Computed values

calcium chromium oxide (Ca3Cr2O7) in I4/mmm was studied in DFT-HSE06 (remark: not the ground state), where its maximum spin magnetic moment on a single atom equals 1.720 μB. palladium aluminum silicide (Pd2AlSi) in P21/c was studied in r2SCAN+SOC, where its DOS within ~0.4 eV of E_F equals 0.223 states/eV per atom. intermetallic V2CrTi in P4/mmm was studied in DFT-PBEsol, where its incompressibility equals 186 GPa. Within rev-vdW-DF2, Re2Se5Ta2Te3 in P3m1 is found to have a magnetic moment of 0.03 μB/atom. Within DFT-r2SCAN, intermetallic Np2Rh2Sn in P4/mbm is found to have a volume per atom of 21.2 A^3/atom. Within r2SCAN+rVV10, magnesium nickel phosphide (Mg3Ni3P4) in P-43m is found to have a DOS within ~0.2 eV of E_F of 0.414 states/eV per atom. Within DFT-r2SCAN, C4SiTa2Zr4 in C2/m (P = 8 GPa) is found to have a volume per atom of 14.0 A^3/atom. intermetallic Mn5Fe in Amm2 was studied in MACE-MPA-0 (machine-learned potential), where its lowest zone-centre optic mode frequency (negative when imaginary) equals 106.5 cm⁻¹. Within SevenNet-l3i5 (machine-learned potential), intermetallic Mn5Fe2Ni7 in P4/mmm is found to have a formation energy per atom of -0.07 eV/atom. vanadium silicide (VSi) in P213 was studied in DFT-HSE06, where its incompressibility equals 202 GPa. rock-salt indium nitride in Fm-3m was studied in SevenNet-0 (machine-learned potential) (remark: without LO-TO splitting), where its ω_max(Γ) equals 267 cm⁻¹. As measured, InN (F-43m) has a highest zone-centre phonon of 457 cm⁻¹ (film, Raman scattering). Y3Fe3Sn in Cmcm was studied in DFT-PBEsol, where its magnetic moment equals 0.20 μB/atom. intermetallic HfPdNiAl in F-43m was studied in MS-PBEl, where its DOS within ~0.2 eV of E_F equals 0.632 states/eV per atom and its Fermi-surface average of v_F equals 4.373 10⁵ m/s. Se5TeTi2Zr in P3m1 ((0001) biaxial strain, ε = +1.5%) was studied in optPBE-vdW, where its elastic strain energy equals 3.247 meV atom⁻¹ and its mean in-plane stress (negative in compression) equals 1.534 GPa. intermetallic TaRu4Au in F-43m was studied in DFT (LDA), where its DOS within ~0.2 eV of E_F equals 1.340 states/eV per atom. copper lead fluoride (CuPbF6) in P3 was studied in DFT-r2SCAN, where its crystal density equals 5.798 g cm⁻³, its mean nearest-neighbour distance equals 1.993 Å, its a equals 5.152 Å and its c-axis length equals 14.38 Å.